[PBEsol] hexagonal Hf4Sn3 (No. 191): N(E) within ~0.2 eV of E_F = 0.570 states/eV per atom
[LAK] ZrSnS2Se2, 2D slab, uniaxial strain ε_xx = +2%, x ∥ shortest lattice vector (remark: doubtful): E_vac − E_VBM = 6.52 eV
[PBE] tetragonal PdCoSi2 (No. 123): cell volume per atom = 12.5 A^3/atom
[PBE] MgMnTe2 (P-4m2), -1.2% uniaxial strain along [001]: unit-cell parameter a = 4.541 Å, unit-cell edge length c = 6.318 Å, mass density = 4.263 g/cm3, mean NN distance = 2.745 Å, minimum first-shell distance around Te = 2.723 Å, maximum first-shell bond length around tellurium = 2.810 Å
[PET-OMat-S (machine-learned potential)] tetragonal Pb2Hg3S5 (No. 119), (001) biaxial strain, ε = -1%: energy relative to the unstrained structure = 0.533 meV per atom, mean in-plane stress (negative in compression) = -0.282 GPa
[PBEsol] tetragonal Zr2PtCu (No. 123): unit-cell parameter a = 3.311 Å, unit-cell edge length c = 6.379 Å, mass density = 10.48 g/cm3, mean NN distance = 2.823 Å
[MACE-MPA-0 (machine-learned potential)] rhombohedral ordered In0.4Ga0.4Al0.2P (No. 160): arithmetic mean of the Voigt and Reuss shear moduli = 36.58 GPa, E_VRH = 94.61 GPa, C11 = 130.5 GPa, C12 = 53.26 GPa, C13 = 44.23 GPa, C33 = 142.2 GPa
[PBEsol] orthorhombic Fe2Ni (No. 67): cell volume per atom = 10.8 A^3/atom
[LDA] TiSiO4 (Cmmm), -0.5% biaxial strain in the (001) plane: cell volume per atom = 8.8 A^3/atom
[PBE] orthorhombic Ca2ZrSnO6 (No. 38) (remark: doubtful): hole conductivity effective mass (directional harmonic mean) = 1.652 mₑ
[SevenNet-0 (machine-learned potential)] cubic ordered Sr0.5Ba0.5RuO3 (No. 225), (001) biaxial strain, ε = -4.5%: energy relative to the unstrained structure = 35.24 meV per atom, mean in-plane stress (negative in compression) = -11.01 GPa
[PBE] B2 CoAl (Pm-3m), +4.5% uniaxial strain along [111], other dimensions held: wavenumber of the lowest-lying optical phonon at the Brillouin zone centre (negative if imaginary) = 267.3 1/cm
[PBEsol] CdZnHg2Te4 (P-42m), +2% uniaxial strain along [001]: wavenumber of the lowest-lying optical phonon at the Brillouin zone centre (negative if imaginary) = 18.22 1/cm
[PBE+U] monoclinic Sr2MnAlF9 (No. 4): E_form = -3.82 eV/atom
[PBE+D3(BJ)] trigonal WTiSSe3 (No. 156), (0001) biaxial strain, ε_∥ = +3%, ε_⊥ = 0: mean NN distance = 2.526 Å, minimum first-shell distance around W = 2.457 Å, maximum first-shell bond length around tungsten = 2.576 Å
[PBE+D3(BJ)] hexagonal NaCl (No. 194): cell volume per atom = 27.2 A^3/atom [measured: NaCl (Fm-3m): volume 22.43 Å³/atom (298 K, diffraction)]
[PBEsol] orthorhombic ordered Ta0.25Nb0.75As0.5P0.5 (No. 25), under uniaxial strain of +2.4% in the [001] direction: N(E) within ~0.2 eV of E_F = 0.173 states/eV per atom, energy relative to the unstrained structure = 5.342 meV per atom, uniaxial normal stress (compression negative) = 4.362 GPa
[PET-MAD-S 1.6 (machine-learned potential)] monoclinic In5GaAs6 (No. 8), [001], [010] shear strain component = +3%: energy relative to the unstrained structure = 2.117 meV per atom, shear stress component = 0.870 GPa
[PBE] wurtzite InSb (P63mc), +1% biaxial strain in the (11-20) plane: unit-cell parameter a = 4.708 Å, unit-cell edge length c = 7.777 Å, mass density = 5.308 g/cm3, mean NN distance = 2.879 Å, minimum first-shell distance around Sb = 2.879 Å, maximum first-shell bond length around antimony = 2.900 Å [measured: InSb (P63mc): a = 4.571, c = 7.522 Å (nanostructure, X-ray diffraction); unstrained InSb (zincblende, F-43m): density 5780 kg/m³ (298 K)]
[HSE06@PBE] rhombohedral ordered LiTa0.5Nb0.5O3 (No. 148), (10-10) biaxial strain, ε = -2%: calculated direct band gap = 4.826 eV
[PBEsol] cubic In4AsN3 (No. 215): cell volume per atom = 18.2 A^3/atom
[PBE] rhombohedral YSc4N5 (No. 166): calculated bandgap energy = 0.00 eV
[MACE-MPA-0 (machine-learned potential)] MgZn5S3Se3 (Pm): arithmetic mean of the Voigt and Reuss shear moduli = 26.09 GPa, E_VRH = 68.19 GPa, Poisson's ratio (Voigt–Reuss–Hill average) = 0.307, v_L (polycrystal) = 4.713 km/s, transverse acoustic velocity v_T in polycrystalline form = 2.488 km/s, Debye temperature Θ_D from the average sound velocity = 293.5 K
[MACE-MPA-0 (machine-learned potential)] trigonal In2GaP3 (No. 156), (0001) biaxial strain, ε = +1%: energy relative to the unstrained structure = 2.053 meV per atom, mean in-plane stress (negative in compression) = 1.308 GPa
[PBE] fcc Fe (Fm-3m) (remark: not the ground state; doubtful): N(E) within ~0.2 eV of E_F = 1.478 states/eV per atom
[SevenNet-l3i5 (machine-learned potential)] R-Nb2O5 (C2/m): cell volume per atom = 14.7 A^3/atom [measured: volume 14.64 Å³/atom (diffraction)]
[PBE+U] orthorhombic Sr4Co2O7 (No. 64): unit-cell parameter a = 12.53 Å, b = 5.518 Å, unit-cell edge length c = 10.73 Å
[PBEsol] tetragonal SrPbZr2O6 (No. 121), (001) biaxial strain, ε = +1.5%: calculated bandgap energy = 3.28 eV
[r2SCAN] orthorhombic Mg7PbSe6Te2 (No. 38): electron effective mass m* = 0.60 mₑ
[MACE-MPA-0 (machine-learned potential)] rhombohedral Al3NO3 (No. 166): E_form = -2.64 eV/atom
[r2SCAN+D3(BJ)] Ga2In3As5 (R3m): cell volume per atom = 25.8 A^3/atom
[LDA] orthorhombic SiSe2 (No. 72), under uniaxial strain of -3.6% in the [001] direction: calculated bandgap energy = 1.22 eV [measured: unstrained SiSe2 (phase not stated): band gap 2.4 eV]